First-principles data

## Fe2NCl [P3m1]
GGA-PBEsol results
ΔEf: -0.18 eV per atom

## SnWO5 [I4mm]
GGA-PBE results
remark: doubtful: it includes the strain energy of another functional's geometry
ΔEf: -1.72 eV per atom

## FeWN2 [P-6m2]
WC results
remark: doubtful: it includes the strain energy of another functional's geometry
ΔEf: -0.61 eV per atom

## mercury chromium sulfide [Fd-3m]
PET-OMat-S (machine-learned potential) results
ΔEf: -0.58 eV per atom

## TiMoN [C2]
GGA-PBEsol results
ΔEf: -0.96 eV per atom

## WTeO6 [P4mm]
GGA-PBEsol results
ΔEf: -1.51 eV per atom

## TaVO5 [P2/m]
WC results
remark: doubtful: it includes the strain energy of another functional's geometry
ΔEf: -2.47 eV per atom

## RuWCN [P-6m2]
PET-OMat-S (machine-learned potential) results
ΔEf: 0.31 eV per atom

## corundum-type indium oxide [R-3c]
LDA results
ΔEf: -1.80 eV per atom
expt.: formation enthalpy = -925.92 kJ/mol, or -1.9193 eV/atom (α, 298 K)

## LiAgNb2O6 [R3]
GGA-PBE results
ΔEf: -2.24 eV per atom

## Mg3Pb5Se2Te6 [Cm]
LDA results
ΔEf: -0.51 eV per atom

## CaTi2Sn2 [P4/nmm]
GGA-PBEsol results
ΔEf: -0.10 eV per atom

## Sr2ZrRuO6 [I4/m]
r²SCAN results
remark: doubtful: it includes the strain energy of another functional's geometry
ΔEf: -2.87 eV per atom

## clinoenstatite (magnesium metasilicate) [P21/c]
r²SCAN results
ΔEf: -3.07 eV per atom
expt.: formation enthalpy = -1545 kJ/mol, or -3.2026 eV/atom (clinoenstatite, 298.15 K)

## α-quartz SiO2 [P3221]
TPSS results
remark: doubtful: it includes the strain energy of another functional's geometry
ΔEf: -2.88 eV per atom
expt.: formation enthalpy = -910.6 kJ/mol (298.15 K, CODATA key value)

## La4Sb3 [I-43d]
PET-OMat-S (machine-learned potential) results
ΔEf: -1.14 eV per atom
expt.: formation enthalpy = -832.1 kJ/mol (300 K, direct-reaction isoperibol calorimetry)

## CdMgAsCl [P-6m2]
LDA results
remark: doubtful: it includes the strain energy of another functional's geometry
ΔEf: -0.71 eV per atom

## Mn2Ni4PbGa [R-3m]
GGA-PBEsol results
ΔEf: -0.07 eV per atom

## ZrGeSi2O8 [P3m1]
SCAN results
remark: doubtful: it includes the strain energy of another functional's geometry
ΔEf: -2.72 eV per atom

## boron nitride, 2D sheet
PBEsol+D3(BJ) results
ΔEf: -1.46 eV per atom

## InCu3O2 [Pmma]
revPBE results
ΔEf: -0.34 eV per atom

## Ag3In [P-6m2]
GGA-PBEsol results
ΔEf: 0.03 eV per atom

## NaScHf2O6 [Pmm2]
GGA-PBE results
remark: doubtful: it includes the strain energy of another functional's geometry
ΔEf: -3.14 eV per atom

## ordered InSe0.5S0.5 [P-1]
PBE+D3(BJ) results
ΔEf: -0.53 eV per atom

## RuPdGe2 [Pmc21]
GGA-PBEsol results
ΔEf: -0.42 eV per atom

## molybdenum phosphide [P63/mmc]
LDA results
remark: doubtful: it includes the strain energy of another functional's geometry
ΔEf: -0.74 eV per atom

## NaAgIBr [R3m]
GGA-PBE results
ΔEf: -0.94 eV per atom

## PbFeCO2 [P4/mmm]
vdW-DF-C09 results
ΔEf: -0.25 eV per atom

## Hf2TiNbN4 [Pmmm]
PW91 results
remark: doubtful: it includes the strain energy of another functional's geometry
ΔEf: -1.59 eV per atom

## Ni3Ag3Sn2 [Pmm2]
r²SCAN results
ΔEf: 0.12 eV per atom

## ordered CuZnAs0.25P0.75 [P-43m]
r²SCAN results
ΔEf: -0.11 eV per atom

## Sr2PbNbO6 [P4/mmm]
LDA results
ΔEf: -2.67 eV per atom